First-principles data

ordered Zn0.5Hg0.5Se0.25Te0.75 (space group Pmm2, no. 25) / SevenNet-0 (machine-learned potential) / Voigt–Reuss–Hill shear modulus: 12.02 GPa / E_Hill: 32.82 GPa
hcp iridium / GFN1-xTB (tight binding) / Voigt–Reuss–Hill shear modulus: 69.41 GPa / E_Hill: 187.4 GPa / structural energy difference ΔE relative to the fcc phase: 63.33 meV per atom / VRH Poisson's ratio: 0.350 / longitudinal sound velocity vl (polycrystalline): 3.813 km/s / vt (polycrystal): 1.832 km/s; vs experiment: Ir (Fm-3m): shear modulus = 214 GPa, Young's modulus = 528 GPa, Poisson's ratio = 0.26, longitudinal speed of sound = 5.444 km/s (298 K, quasi-isotropic), transverse speed of sound = 3.29 km/s (polycrystal)
LiAg2Al intermetallic (space group Pm-3m, no. 221) / PET-MAD-S 1.6 (machine-learned potential) / Voigt–Reuss–Hill shear modulus: 33.34 GPa / E_Hill: 86.68 GPa / highest Γ-point phonon frequency of the simulation cell: 381.6 cm-1 / energy relative to the ordered Fm-3m structure: 47.27 meV per atom / VRH Poisson's ratio: 0.300
niobium monoarsenide (space group I41md, no. 109) / optB88-vdW / Voigt–Reuss–Hill shear modulus: 80.04 GPa / E_Hill: 205.0 GPa / elastic stiffness constant C11: 258.8 GPa / elastic stiffness constant C12: 130.1 GPa / elastic stiffness constant C13: 106.9 GPa / elastic stiffness constant C33: 209.7 GPa